Calculated properties

[PBEsol] InGaSc2N4 [P3m1], P3m1 order with 10% unlike pairs: density = 4.995 g/cm³, mean distance to the nearest neighbour = 2.048 Å, lattice constant a = 3.436 Å, lattice constant c = 21.49 Å
[PBEsol] 6R-CaSi2: density of states within about 0.2 eV of the Fermi level = 0.175 states/eV per atom
[AM05] ZrNiSn half-Heusler, under biaxial strain of +1% in the (001) plane: computed band gap = 0.44 eV [lab value: unstrained ZrNiSn (half-Heusler, F-43m): band gap = 0.66 eV (single crystal, ARPES)]
[HSE06@PBE] α-TeO2 [P4_12_12, No. 92], [110] axis strained uniaxially by -1.2%: computed band gap = 3.96 eV [lab value: unstrained TeO2 (α, P41212): optical gap = 3.75 eV]
[PET-OMat-S (machine-learned potential)] Zr5HfN6 [Pmmm, No. 47]: lowest optical phonon at the zone centre (negative if imaginary) = 101.1 cm⁻¹
[PBE+D3(BJ)] TaMoSe4 [P-3m1, No. 164]: energy of formation = -0.73 eV per atom
[PBEsol] MoIr [P-3m1, No. 164], constrained to the RuIr lattice: mean distance to the nearest neighbour = 2.598 Å, mean distance from the Mo site to its 12 nearest neighbours = 2.700 Å
[LDA] ZrTiSi2 [P2_1/m, No. 11]: density of states within about 0.2 eV of the Fermi level = 0.318 states/eV per atom
[PBE+D3] RbPbInP2 [P-4m2, No. 115]: density of states within about 0.2 eV of the Fermi level = 0.338 states/eV per atom
[PBEsol] Ba2ScTaO6 [Pmm2, No. 25], under biaxial strain of -3% in the (010) plane (remark: doubtful): static permittivity = 74.6
[PET-OMat-S (machine-learned potential)] Ti6SeS5 [P-6m2, No. 187]: energy of formation = -1.39 eV per atom
[PBE] Zn7Se2Te5 [R3m]: mean electron mass = 0.08 electron masses
[r²SCAN] Nb2CSi [R-3m, No. 166]: density = 6.603 g/cm³, mean distance to the nearest neighbour = 2.328 Å, lattice constant a = 3.204 Å, lattice constant c = 19.17 Å, mean distance from the Nb site to its 3 nearest neighbours = 2.191 Å
[PBE] Sr2LuIn [Fm-3m], on the lattice of Sr2LaIn: density of states within about 0.2 eV of the Fermi level = 0.570 states/eV per atom, mean Fermi velocity = 3.638 10⁵ m/s
[LAK] Cd2AlNbS6 [R3, No. 146] (remark: doubtful: it includes the strain energy of another functional's geometry): energy of formation = -0.97 eV per atom
[PBEsol] Ga2AlN3 [P3m1, No. 156], 17% unlike-species pairs, P3m1 ordering: volume = 11.1 Å³ per atom
[AM05] matlockite-type BaFCl [P4/nmm, No. 129], [110] axis strained uniaxially by +1%: mean electron mass = 0.56 electron masses
[PBE] In4AlP5 [Imm2, No. 44], at a pressure of 6 GPa: mean electron mass = 0.11 electron masses
[SevenNet-0 (machine-learned potential)] PtCu2Ti [F-43m] (remark: without LO-TO splitting): top optical phonon = 166 cm⁻¹
[PET-MAD-S 1.6 (machine-learned potential)] LaYOsMg [F-43m]: lowest optical phonon at the zone centre (negative if imaginary) = 84.63 cm⁻¹
[LDA] ScAlO3 [R32, No. 155]: mean electron mass = 1.78 electron masses
[PBEsol] Zr3SnO8 [R-3, No. 148]: volume = 11.5 Å³ per atom
[PET-OMAD-S (machine-learned potential)] β-NiAl: shear modulus (Hill average) = 61.23 GPa, Young's modulus (Hill average) = 162.4 GPa, elastic constant C11 = 187.2 GPa, elastic constant C12 = 139.9 GPa, elastic constant C44 = 113.2 GPa, Poisson's ratio (Hill average) = 0.326 [lab value: shear modulus = 76 GPa, Young's modulus = 206 GPa (B2), C11 = 212 GPa, C12 = 143 GPa (B2, single crystal, 298 K), C44 = 112.1 GPa (single crystal), Poisson's ratio = 0.31 (single crystal, aggregate average of measured single-crystal constants)]
[r²SCAN] Mn3Fe3GaGe [P4mm], +0.75% biaxial strain in the (001) plane: density of states within about 0.2 eV of the Fermi level = 0.717 states/eV per atom, spin polarisation near the Fermi level = -66.67 %, largest spin moment on one atom = 3.019 μB
[PET-MAD-S 1.6 (machine-learned potential)] BeGeAs2 [R3m, No. 160]: shear modulus (Hill average) = 49.03 GPa, Young's modulus (Hill average) = 118.4 GPa, elastic constant C11 = 142.7 GPa, elastic constant C12 = 37.14 GPa, elastic constant C13 = 26.73 GPa, elastic constant C33 = 141.4 GPa
[r²SCAN] γ-TiCu [P4/nmm] (remark: without LO-TO splitting): top optical phonon = 312 cm⁻¹
[LAK] BaLaFe2O6 [Fm-3m, No. 225], magnetic moments reversed on every other (111) plane: net moment = 0.00 μB per atom
[PBEsol] CuSnO2 [I4mm, No. 107]: volume = 15.4 Å³ per atom
[HSE06@PBE] RuGa3 [P4_2/mnm, No. 136]: computed smallest direct gap = 1.248 eV
[LDA] Mn6PtNiN2 [P4/mmm, No. 123], under biaxial strain of -2.4% in the (001) plane: density of states within about 0.2 eV of the Fermi level = 1.123 states/eV per atom, mean in-plane stress, positive in tension = -20.66 GPa
[rev-vdW-DF2] NbNBr [P3m1, No. 156]: density of states within about 0.2 eV of the Fermi level = 1.149 states/eV per atom
[PET-MAD-S 1.6 (machine-learned potential)] Ti2C [Fd-3m, No. 227], under biaxial strain of -1.6% in the (110) plane: volume = 13.0 Å³ per atom